Computed values

With r2SCAN, we obtain for Ni2AsP (P21/c) an E_form of -0.37 eV per atom.

With r2SCAN, we obtain for monoclinic ZnH₂Se₂O₈ (P2₁/c) an E_form of -0.89 eV per atom.

Calculations on monoclinic Pt₂Cu₅ intermetallic (C2/m) with r2SCAN yield a reflectance at a wavelength of 450 nm of 56 %, a reflectance at a wavelength of 550 nm of 62 %, a reflectance at a wavelength of 633 nm of 65 % and a reflectance at a wavelength of 650 nm of 66 %.

With r2SCAN+rVV10, we obtain for orthorhombic CsRa₂I₅ (cesium radium iodide) (Immm) a calculated min. direct gap of 3.57 eV and a calculated band gap with SOC of 3.34 eV.

With r2SCAN+rVV10, we obtain for C12H12Br2CdN2O2 (P-1) a mh* (2° from a) of 2.5 mₑ, an effective hole mass 11° away from the [011] direction of 9.8 mₑ and an effective hole mass 21° away from the [011̄] direction of 32 mₑ.

Calculations on monoclinic Cr₃CoP₄ (chromium cobalt phosphide) (Pm) with HSE06 yield a calculated bandgap energy of 0.00 eV.

With r2SCAN, we obtain for CaEuCu2Sb2 (P-3m1) an electric field gradient (EFG) Vzz at calcium nuclei of -0.29 ×10²¹ V/m², an asymmetry parameter η of the Ca EFG tensor of 0.00, a magnitude of the Ca quadrupole coupling constant of 0.282 MHz, a highest-frequency Ca NQR line of 0.060 MHz, an electric field gradient (EFG) Vzz at europium nuclei of -0.91 ×10²¹ V/m² and an asymmetry parameter η of the Eu EFG tensor of 0.00.

With r2SCAN+rVV10, we obtain for orthorhombic CH₃N₅ (P2₁2₁2₁) an n-type DOS effective mass of 3.7 mₑ, an effective density of states in the conduction band at room temperature of 1.8e+20 cm⁻³, a splitting between the lowest and second-lowest conduction bands of 0.00 eV, an effective hole mass of 11 mₑ, a valence band DOS mass of 12 mₑ and a NV (300 K) of 1.1e+21 cm⁻³.

With r2SCAN+U shifted to the HSE06 gap, we obtain for monoclinic Mn₂Ca₃Si₄O₁₄ (C2/c) a refractive index at 589 nm nearly normal to the bc plane of 1.74, a b-axis refractive index at 589 nm of 1.77 and a principal index of refraction at λ = 589 nm with vibration direction 6° from c of 1.82.

Calculations on SrMgAgGa2 (Imm2) with r2SCAN yield a Bader volume averaged over Sr sites of 20.1 Å3, a Bader volume averaged over Mg sites of 7.6 Å3, a Bader volume averaged over Ag sites of 30.7 Å3 and a Bader volume averaged over Ga sites of 27.0 Å3.

With r2SCAN+U, we obtain for triclinic Na₄Fe₃AlO₈ (sodium iron aluminum oxide) (P1) a Bader volume averaged over Na sites of 8.8 Å3, a Bader volume averaged over Fe sites of 9.9 Å3, a Bader volume averaged over Al sites of 3.6 Å3 and a Bader volume averaged over O sites of 18.0 Å3.

Calculations on tetragonal Sc₆FeCo intermetallic (I4/mmm) with r2SCAN yield a free-carrier plasma frequency of 2.52 eV, a Fermi-surface rms average of vF of 2.89 ×10⁵ m/s, a product of resistivity and mean free path of 24.3 ×10⁻¹⁶ Ω m², a smallest principal plasma frequency of 2.16 eV, a largest principal plasma frequency of 2.69 eV and a ρλ product along the best axis of 21.6 ×10⁻¹⁶ Ω m².

With r2SCAN, we obtain for monoclinic ScAlO₃ (scandium aluminum oxide) (P2₁/m) a bandgap pressure coefficient αP of 22.7 meV/GPa, a calculated band gap volume deformation potential of -3.62 eV, a calculated V(∂Eg^dir/∂V) of -3.03 eV and a bulk modulus −V(∂P/∂V) of 160 GPa. In experiments on ScAlO3 (Pnma), the bulk modulus is 218 GPa (isothermal equation of state from diffraction to 5.2 GPa).

With r2SCAN+rVV10 shifted to the HSE06 gap, we obtain for triclinic PuHBr₄ (P1̄) a principal index of refraction at λ = 589 nm with vibration direction 21° from c of 1.79, a 589 nm refractive index along an indicatrix axis inclined at 46° to a of 1.84 and a principal refractive index at 589 nm (46° from b) of 1.97.

Calculations on tetragonal Ti₄MnAl₃ intermetallic (P4/mmm) with r2SCAN yield a 3d-projected electron count per Ti site in the occupied bands of 3.0, an EF-referenced center of mass of the occupied Ti 3d partial DOS of -1.79 eV, a 3d-projected electron count per Mn site in the occupied bands of 6.0, an EF-referenced center of mass of the occupied Mn 3d partial DOS of -1.88 eV, a 3p-projected electron count per Al site in the occupied bands of 2.4 and an EF-referenced center of mass of the occupied Al 3p partial DOS of -3.08 eV.

Calculations on orthorhombic Mn₂ScO₄ (manganese scandium oxide) (Imma) with r2SCAN+U shifted to the HSE06 gap yield a calculated offset of the absorption onset above the band gap of 0.15 eV, a direct optical absorption onset E_onset at 10 μm⁻¹ of 2.49 eV, an absorption coefficient at 589 nm from direct transitions of 0.00 per μm and a limiting efficiency of a 0.5-micrometre-thick solar cell based on the direct absorption spectrum of 14.0 %.